langasite-type Ca3Ga3TaSi2O14: theory against experiment

### Static dielectric constant
| source | value | notes |
|---|---|---|
| expt. | 22.04 | along c, 296 K, clamped |
| r2SCANh | 22.6 | calculated |
| r2SCAN+D3 | 24 | calculated |
| r2SCAN+D4 | 24.3 | calculated |
| HSE06 | 26.6 | calculated |
| PBE0 | 26.4 | calculated |
| r2SCAN+D3(BJ) | 23.98 | calculated |
| r2SCAN | 23.7 | calculated |
| r2SCAN0 | 21.4 | calculated |
| HSEsol | 26 | calculated |
| r2SCAN+rVV10 | 24.1 | calculated |
| PBE+D3 | 28.7 | calculated |
| HSE06+D3 | 24 | calculated |

### C66
| source | value | notes |
|---|---|---|
| expt. | 40.6 GPa | impedance and pulse-echo |
| r2SCAN0 | 43.9 GPa | calculated |
| vdW-DF2 | 37.4 GPa | calculated |
| LDA | 38.3 GPa | calculated |
| PBEsol | 37 GPa | calculated |
| LAK | 39.7 GPa | calculated |
| HSE06 | 41.6 GPa | calculated |
| r2SCAN | 41 GPa | calculated |
| HSEsol | 41.5 GPa | calculated |
| PBE+D3 | 37.9 GPa | calculated |
| PBE0 | 41.4 GPa | calculated |
| HSE06+D3 | 42 GPa | calculated |
| vdW-DF-cx | 38.1 GPa | calculated |
| revTPSS | 37 GPa | calculated |
| r2SCAN+rVV10 | 41.5 GPa | calculated |

### C44
| source | value | notes |
|---|---|---|
| expt. | 41.7 GPa | 296 K, at constant electric field |
| expt. | 41.5 GPa | impedance and pulse-echo |
| expt. | 39.02 GPa | 4.2 K, ultrasonic pulse-echo |
| HSEsol | 28.4 GPa | calculated |
| PBE0 | 24 GPa | calculated |
| r2SCAN | 32.6 GPa | calculated |
| r2SCAN+rVV10 | 37.6 GPa | calculated |
| vdW-DF-cx | 30.8 GPa | calculated |
| HSE06 | 23.5 GPa | calculated |
| LDA | 27.9 GPa | calculated |
| AM05 | 15.3 GPa | calculated |
| PBE+D3 | 27.6 GPa | calculated |
| BEEF-vdW | 24 GPa | calculated |
| optB86b-vdW | 30.5 GPa | calculated |
| revTPSS | 27.1 GPa | calculated |
| LAK | 24.8 GPa | calculated |
| PBEsol | 23.1 GPa | calculated |

### C33
| source | value | notes |
|---|---|---|
| expt. | 218.3 GPa | 4.2 K, ultrasonic pulse-echo |
| expt. | 227.3 GPa | 296 K, at constant electric field |
| expt. | 225.1 GPa | impedance and pulse-echo |
| revTPSS | 218 GPa | calculated |
| HSEsol | 238 GPa | calculated |
| HSE06 | 226 GPa | calculated |
| rev-vdW-DF2 | 216 GPa | calculated |
| vdW-DF-cx | 219 GPa | calculated |
| LDA | 239 GPa | calculated |
| optB86b-vdW | 218 GPa | calculated |
| r2SCAN+D3 | 236 GPa | calculated |
| PBEsol | 221 GPa | calculated |
| r2SCAN | 230 GPa | calculated |
| PBE0 | 227 GPa | calculated |
| r2SCAN+rVV10 | 236 GPa | calculated |
| LAK | 225 GPa | calculated |
| rVV10 | 210 GPa | calculated |

### C13
| source | value | notes |
|---|---|---|
| expt. | 85.5 GPa | impedance and pulse-echo |
| expt. | 77.6 GPa | 296 K, at constant electric field |
| expt. | 70.6 GPa | 4.2 K, ultrasonic pulse-echo |
| r2SCAN | 80.4 GPa | calculated |
| optB88-vdW | 77.5 GPa | calculated |
| PBE+D3 | 75.9 GPa | calculated |
| r2SCAN0 | 83.6 GPa | calculated |
| PBE0 | 77.6 GPa | calculated |
| HSE06 | 77.1 GPa | calculated |
| vdW-DF3-opt2 | 78.1 GPa | calculated |
| r2SCAN+D3 | 83.1 GPa | calculated |
| PBEsol | 78.3 GPa | calculated |
| SCAN | 81.3 GPa | calculated |
| optB86b-vdW | 77.9 GPa | calculated |
| AM05 | 74.3 GPa | calculated |
| r2SCAN+rVV10 | 83.9 GPa | calculated |
| LDA | 88.1 GPa | calculated |

### Lattice constant a
| source | value | notes |
|---|---|---|
| expt. | 8.108 Å | single crystal, 293 K, single-crystal X-ray diffraction |
| expt. | 8.098 Å | single crystal, 100 K, single-crystal X-ray diffraction |
| expt. | 8.11 Å | single crystal, single-crystal X-ray diffraction |
| LAK | 8.161 Å | calculated |
| r2SCAN | 8.105 Å | calculated |
| PBEsol | 8.085 Å | calculated |
| revPBE | 8.291 Å | calculated |
| vdW-DF3-opt2 | 8.114 Å | calculated |
| BEEF-vdW | 8.242 Å | calculated |
| rVV10 | 8.192 Å | calculated |
| LDA | 7.982 Å | calculated |
| PBE0 | 8.129 Å | calculated |
| optB88-vdW | 8.146 Å | calculated |
| vdW-DF-cx | 8.096 Å | calculated |
| MS2 | 8.099 Å | calculated |
| PBE | 8.21 Å | calculated |
| HSE06 | 8.132 Å | calculated |